InGaS3 (C2/m) / HSE06@PBE / theoretical minimum direct band gap: 1.082 eV [measured: InGaS3 (P61): band gap = 2.73 eV (imaging spectroscopic ellipsometry)]
Cr4SeTe3 (P4mm, #99) / PBE+D3(BJ) (remark: not the ground state) / crystallographic density Dx: 6.871 g/cm³ / avg. NN distance rNN: 2.512 Å / unit cell dimension a: 3.569 Å / unit cell dimension c: 12.71 Å / average distance from the Cr site to its 8 nearest neighbors: 2.536 Å
FeCSe3 (R-3c, #167) / HSE06 / largest local magnetic moment (spin contribution): 2.193 μB
SrSnO3 (R-3, #148) / PBE / conduction-band effective mass: 0.35 m₀
GeSiO4 (P-6m2, #187) / LDA / enthalpy of formation: -2.4 eV per atom
HfTi2SiO8 (P2/m, #10) / PBEsol / unit cell dimension a: 4.517 Å / unit cell dimension b: 2.962 Å / unit cell dimension c: 9.154 Å / crystallographic density Dx: 5.834 g/cm³ / avg. NN distance rNN: 1.893 Å / ∠(a, c) of the conventional cell: 90.75 degrees
Al5InN6 (P-3m1, #164), applied [1-100]–[0001] shear of +3.6% / SevenNet-0 (machine-learned potential) / energy relative to the unstrained structure: 5.041 meV per atom / shear stress: 4.944 GPa
RuSi (F-43m, #216) / GW (G0W0 from PBE) / theoretical band gap Eg: 0.2 eV [measured: RuSi (P213): band gap = 0.26 eV (electrical transport)]
GeSi5 (I-4m2, #119), -0.5% biaxial strain parallel to (110) / PBE / mean atomic volume: 21 Å³/atom
ZnGeH6 (Imma, #74) / GLLB-SC / orientationally averaged effective hole mass (harmonic average): 0.464 m₀
Pb2HgS3 (Immm) / LDA / mean atomic volume: 23 Å³/atom
AlTaW2Mo4 (R-3m) / PET-OMat-S (machine-learned potential) (remark: without LO-TO splitting) / top zone-centre optical mode: 308 cm^-1
Mg5ZrCr4O15 (Pmm2) / r2SCAN / magnetization M: 0.0 μ_B/atom
Fe3Ni5 (Pmm2, #25), -1% biaxial strain parallel to (001) / MEAM (force field) / mean atomic volume: 11 Å³/atom
TaGeC2 (P63mc, #186) / PET-MAD-S 1.6 (machine-learned potential) / min. optical phonon freq. at Γ (imag. as negative): 63.73 cm^-1
θ-Al2O3 (C2/m), +1.6% biaxial strain in the (001) plane / PBEsol (remark: doubtful) / orientationally averaged effective hole mass (harmonic average): 4.371 m₀
InB2P2As (I-4m2, #119) / PBEsol / min. optical phonon freq. at Γ (imag. as negative): 84.33 cm^-1
Ti8Si5Ge3 (C2/m, #12), -1% biaxial strain parallel to (100) / PBE / unit cell dimension a: 8.898 Å / unit cell dimension b: 7.255 Å / unit cell dimension c: 8.338 Å / crystallographic density Dx: 5.068 g/cm³ / avg. NN distance rNN: 2.610 Å / shortest Ti–neighbor distance in the first coordination shell: 2.584 Å
ZrRuN2 (R-3m, #166), applied [0001]–[1-100] shear of +1.2% / HSE06@PBE / theoretical band gap Eg: 1.7 eV
SiC (P3m1, #156), pressure: 2 GPa / LDA / density of electronic states g(E) within roughly 0.2 eV on either side of the Fermi level: 0.189 states/eV per atom
cubic Na3PSe4 (I-43m) / PET-OMAD-S (machine-learned potential) / enthalpy of formation: -0.7 eV per atom
FeLi3 (Pm-3m, #221) / PET-OMat-S (machine-learned potential) / enthalpy of formation: 0.4 eV per atom
WNb (P21/m, #11) / PBEsol / mean atomic volume: 16 Å³/atom
MnSe (R-3m), +1% biaxial strain in the (11-20) plane / PBEsol (remark: doubtful: the gap is so narrow that the bands may be inverted) / conduction-band effective mass: 1.39 m₀